DFT results

1. NdNiIn in No. 189: r2SCAN formation enthalpy -0.50 eV atom⁻¹
2. Cs5Ge3 in P-4b2: r2SCAN (remark: the magnetic order is undecided) maximum local moment m_max 0.03 μB, net magnetization 0.00 T, unsigned degree of spin polarisation at E_F 4 %
3. BeGaAlO4 in No. 74: HSE06 calculated band gap E_g 6.80 eV
4. AgTa3S6 in P63/mcm: r2SCAN+rVV10 calculated band gap E_g 0.00 eV
5. Co2FeAl in P4/mmm: r2SCAN net magnetization 1.25 Bohr magnetons per atom [expt.: Co2FeAl (Fm-3m): saturation moment per atom = 1.317 μB]
6. KBaScMoO6 in No. 186: r2SCAN cell volume per atom 14.4 Å^3/atom
7. LiLu2CuSe4 in P2/m: r2SCAN+rVV10 E_b (hydrogenic donor) 26.5 meV, a_B* of a hydrogen-like donor 17.1 Å, effective static dielectric constant seen by a point charge 15.8
8. ZrTaC2 in R-3m, (10-14) surface: LDA γ_surf 1.92 J/m^2
9. MgTiMo(PO4)3 in No. 161: r2SCAN+U+rVV10 bulk modulus 133 GPa
10. NaMg2Sc2Zr2N3 in P-3m1: r2SCAN (remark: the magnetic order is undecided) net magnetization 0.06 Bohr magnetons per atom
11. ThCu4Al8 in No. 139: r2SCAN formation enthalpy -0.30 eV atom⁻¹
12. Ag2BeSnS4 in I-4: DD-r2SCANH with spin-orbit coupling difference between the lowest direct and fundamental band gaps (E_dir − E_g) in DD-r2SCANH 0.00 eV